hexagonal vanadium diboride was studied in DFT (r2SCAN), where its phonon resistivity ρ$_{ph}$ perpendicular to c at room temperature equals 9.186 μΩ-cm, its e-ph resistivity at room temperature (I ∥ c) equals 6.426 μΩ-cm, its λ$_e$-ph equals 0.314 and its electronic mean free path ℓ at room temperature equals 9.527 nm. In the lab, VB2 (P6/mmm) shows a resistivity of 13 μΩ cm and a resistivity of 13 μΩ cm (295 K, handbook value).
Within hybrid DFT (HSE06), Pb3SnSe4 (R-3m) (-2% biaxial strain in the (0001) plane) is found to have an energy relative to the unstrained structure of 5.742 meV/atom and an average in-plane stress (σ$_{xx}$ + σ$_{yy}$)/2 (tensile > 0) of -1.727 GPa.